IrCo2 in Fd-3m, no. 227 by DFT-PBEsol => density 14.60 g/cm³, mean distance to the nearest neighbour 2.452 Å, lattice constant a 6.558 Å, mean distance from the Ir site to its 16 nearest neighbours 2.749 Å
Na3AlF6 in I4/mmm, no. 139, at 10 GPa by HSE06+BSE => binding energy of the lowest direct exciton 1.845 eV, energy of the lowest bright exciton 6.514 eV, refractive index at 589 nm with excitons 1.386; vs measured: Na3AlF6 (P21/c) at ambient pressure: refractive index 1.35 (at 5000 nm)
Ta3Ni4 in I4/mmm, no. 139, biaxial ε∥ = +0.8%, (110) plane by DFT-r2SCAN => strain normal to the (110) plane -0.601 %
trirutile Ta2VO6, biaxial ε∥ = +2%, (100) plane by DFT-PBEsol (remark: not the ground state) => volume 11.5 Å³ per atom; vs measured: unstrained Ta2VO6 (P42/mnm): volume 11.05 Å³/atom (diffraction)
TiWAl6 in C2/m, no. 12, -0.5% [100] uniaxial strain by DFT-r2SCAN => density of states within about 0.2 eV of the Fermi level 0.187 states/eV per atom, energy relative to the unstrained cell 0.309 meV/atom, uniaxial stress, positive in tension -1.287 GPa
Al2SeSCl2 in Pm, no. 6, +1.2% [010] uniaxial strain by TASK => onset of strong absorption (10 per μm) 6.200 eV, reflectance at 589 nm 8.879 %, refractive index at 589 nm 1.849, extinction coefficient at 589 nm 0.000, refractive index at 193 nm 2.546, extinction coefficient at 193 nm 0.191
LiNbO3-type ZnGeO3, at 4.5 GPa by HSE06+BSE => refractive index at 589 nm with excitons 2.029
TiTaV2C4 in C2/m, no. 12 by DFT-r2SCAN => density 8.011 g/cm³, mean distance to the nearest neighbour 2.100 Å, lattice constant a 10.02 Å, lattice constant b 3.032 Å, lattice constant c 5.248 Å, β of the conventional cell 100.1 °
BeHgZn3Se5 in C2, no. 5, Imm2 ordering, 40% unlike pairs by PET-OMat-S (machine-learned potential) => volume 23.6 Å³ per atom
CaTiIrAl in P4222 by DFT-PBEsol (remark: doubtful) => density of states within about 0.4 eV of the Fermi level 0.488 states/eV per atom
TiFe3Ga2 in P4/mmm, no. 123 by DFT-r2SCAN (remark: doubtful: it relaxed to a cell whose proportions differ from the given one's by over 8%) => formation energy -0.11 eV per atom
TiNi5 in C2/m by DFT-PBEsol => volume 11.0 Å³ per atom
La3Ni2N6 in I4/mmm, no. 139, at 6 GPa by DFT-PBEsol => volume 12.5 Å³ per atom
Li2SnGeS4 in Cm by DFT-PBEsol => calculated band gap 1.73 eV
AlGa3Te3Se in Cm, no. 8, biaxial ε∥ = -0.5%, (001) plane by rev-vdW-DF2 => energy relative to the unstrained cell 0.501 meV/atom, mean in-plane stress, positive in tension -0.463 GPa
CsTcBr6 in R-3m, on the lattice of CsTcCl6 by PBEsol+DMFT => largest lasting moment of a d shell in the paramagnet 1.745 μB, largest instantaneous moment of a d shell 2.375 μB, mass enhancement of the quasiparticles 2.413
HfZrW2Si2 in Amm2, no. 38 by DFT-r2SCAN => density of states within about 0.2 eV of the Fermi level 0.457 states/eV per atom
Mn2NiO8 in P-3, no. 147, ↑↑↓ spin order by LDA+U => magnetic moment 0.06 μB per atom
DyCuOSe in P4/nmm, no. 129, biaxial ε∥ = -2.25%, (100) plane by DFT-r2SCAN => magnetic moment 1.25 μB per atom
Rh2Pt5 in C2/m by DFT-PBEsol => formation energy -0.01 eV per atom
Fe3SnGe in R-3m, no. 166, 120-degree spin ordering by DFT-PBEsol => magnetic moment 0.00 μB per atom
RbMgAuTe2 in Cmme, no. 67 by PET-MAD-S 1.6 (machine-learned potential) => bulk modulus 18 GPa
Mn2Co3In in P-3m1, no. 164 by MACE-MPA-0 (machine-learned potential) => volume 13.0 Å³ per atom
TiNi4Zn2Ge in P4/mmm, P4/mmm order with 67% unlike pairs by r2SCAN+rVV10 => volume 12.0 Å³ per atom